Computed values

According to PW91, a (010)-oriented ordered Hf0.5Zr0.5N surface in C2/m, #12 (4.8 Å film) (remark: doubtful: it includes the strain energy of another functional's geometry) has a surface energy of 2.86 J/m2.
At the rev-vdW-DF2 level, As12LaOs4 in Im-3, #204 (remark: doubtful) shows a density of states within about 0.4 eV of the Fermi level of 0.294 states/eV per atom.
According to PBE+D3, a neutral vacancy on the cadmium sublattice (V(Cd)) in zinc-blende CdSe in F-43m, #216 (32-atom cell) (remark: doubtful: the moment doesn't fit the electron count, so bands are partly filled on this k-mesh) has a net spin moment of the cell of 0.691 μB and a largest spin moment on one atom of 0.091 μB.
At the HSE06@PBE level, a (11-20)-oriented MgS2SeZn2 surface in P3m1, #156 (7.9 Å film) shows an electron affinity of 3.37 eV.
At the GGA-PBE level, the (001) surface of Ti3CuAl2 in P2/m (13.6 Å film) shows a density of states within about 0.2 eV of the Fermi level of 0.925 states/eV per atom, a spin polarisation near the Fermi level of 5.90 % and a largest spin moment on one atom of 0.631 μB.
According to r²SCAN, a neutral vacancy on the phosphorus sublattice (V(P)) in ordered Al0.25In0.75P in P-43m, #215 (32-atom cell, from the pure elements) has a defect formation energy of 3.37 eV.
At the GGA-PBE level, the (11-20) surface of In3Al2P5 in R3m (8.2 Å film) shows an electron affinity of 3.98 eV.
According to SevenNet-l3i5+D3(BJ) (machine-learned potential), AsF2H8P in Cm, #8 has an energy of mixing from H4PF and H4AsF in the P63mc structure of -0.365 meV/atom.
At the r²SCAN level, a (11-20)-oriented C4Si3Ti surface in P3m1, #156 (6.3 Å film) shows a mean distance to the nearest neighbour of 1.830 Å, a distance between the film's outermost nuclei of 5.004 Å and a shortest distance between two atoms of 1.761 Å.
According to HSE06@PBE, ordered GaSe0.5S0.5 in P-3m1, #164 has a computed band gap of 2.01 eV.
According to GGA-PBEsol, a (11-20)-oriented δ-NW surface in P-6m2, #187 (10.0 Å film) has a mean distance to the nearest neighbour of 2.136 Å, a distance between the film's outermost nuclei of 8.398 Å and a shortest distance between two atoms of 2.091 Å.
At the PW91 level, a (101)-oriented phi-AgIn2 surface in I4/mcm, #140 (11.1 Å film) shows a work function of 4.02 eV.
According to GGA-PBEsol, a neutral indium-on-scandium antisite defect (In(Sc)) in ordered Sc0.25In0.75N in P4/mmm, #123 (under -3% of biaxial strain in the (001) plane, 32-atom cell, from the pure elements) has a defect formation energy of 3.99 eV.
At the r²SCAN level, a neutral Ga vacancy (site 1 of 3) in InGa3Al2N6 in Pm (24-atom cell) shows a mean outward shift of the defect site's first shell of neighbours of 0.223 Å and a largest shift of a host atom of 0.246 Å.
At the PBE+D3(BJ) level, a (100)-oriented BaCdFP surface in P4/nmm, #129 (8.7 Å film) shows an electron affinity of 2.46 eV.
According to GGA-PBE, a (110)-oriented CHfN2Ti2 surface in I4/mmm, #139 (8.9 Å film) has a mean distance to the nearest neighbour of 2.088 Å, a distance between the film's outermost nuclei of 6.837 Å and a shortest distance between two atoms of 1.976 Å.
According to HSE06@PBE, Ga2InPAs2 in I-4m2 has a computed smallest direct gap of 1.151 eV.
According to HSE, Bi2Sb2Se3Te3 in Cm (remark: doubtful: the step to a band edge, which was taken from another method's bands, may not hold here) has a computed band gap of 0.00 eV.
At the DFT-LDA level, ZrNbN2 in P4/mmm (remark: doubtful: it includes the strain energy of another functional's geometry) shows an energy of mixing from ZrN and NbN in the Fm-3m structure of 3.834 meV/atom.
At the GGA-PBEsol level, BaCa2F6 in P-3m1, #164 shows a mean electron mass of 0.52 m_e.
According to MACE-MPA-0 (machine-learned potential), a neutral vacancy on the selenium sublattice (V(Se)) in pyrite-type Se2Zn (24-atom cell, Zn-rich) has a defect formation energy of 0.18 eV.
At the GGA-PBEsol level, a (11-20)-oriented Cd2Te3Zn surface in P3m1, #156 (4.5 Å film) shows a surface energy of 0.24 J/m2.
When LaS3Y (P21/m) is measured, the band gap is 2.0 eV (at an unstated temperature). According to HSE06@PBE, LaS3Y in P3m1, #156 has a computed smallest direct gap of 3.151 eV.
At the GGA-PBE level, YScAl2O6 in R32 (remark: doubtful: the cell and its end members may not have kept one structure) shows an energy of mixing from YAlO3 and ScAlO3 in the R-3c structure of 12.69 meV/atom.
At the GGA-PBEsol level, a neutral hafnium-on-titanium antisite defect (Hf(Ti)) in CHfNTi in R3m, #160 (28-atom cell, from the pure elements) (remark: doubtful: it includes the strain energy of another functional's geometry) shows a defect formation energy of -0.40 eV.
At the GGA-PBEsol level, AgPd2Sn2 in P3m1, #156 shows a density of states within about 0.2 eV of the Fermi level of 0.327 states/eV per atom, a shear modulus (Hill average) of 34.33 GPa, a Young's modulus (Hill average) of 93.89 GPa, an elastic constant C11 of 170.3 GPa, an elastic constant C12 of 106.8 GPa and an elastic constant C13 of 81.62 GPa.
At the r²SCAN level, a neutral tin-on-silicon antisite defect (Sn(Si)) (next to 4 Si) in ordered Sn0.125Si0.875 in P-43m, #215 (32-atom cell, Sn-rich) shows a defect formation energy of 0.48 eV.
According to GGA-PBEsol, Ag3Cu3In2 in Pmm2, #25 has an energy of formation of 0.02 eV/atom.
According to PET-MAD-S 1.6+D3(BJ) (machine-learned potential), a two-dimensional structure of BiSbSeTe2 in R3m, #160 (3 layers) has a cleavage energy of 0.41 J/m2.
At the DFT-LDA level, a (11-20)-oriented ordered CdSe0.5Te0.5 surface in P3m1, #156 (4.5 Å film) shows an electron affinity of 3.55 eV.
Experiment gives bulk PdSi (B31, Pnma) a band gap of 0 eV (a metal, no gap). At the WC level, a (001)-oriented PdSi surface in Pmmn, #59 (10.0 Å film) shows a computed band gap of 0.00 eV.
At the GGA-PBEsol level, the (10-10) surface of Cr2GaC MAX phase in P63/mmc (7.4 Å film) shows a work function of 4.03 eV.